CePt5Sb (R-3): theory against experiment

Volume
- calculated, DFT (PBE): 18.83 Å³/atom
- expt.: 18.37 Å³/atom (293 K, diffraction)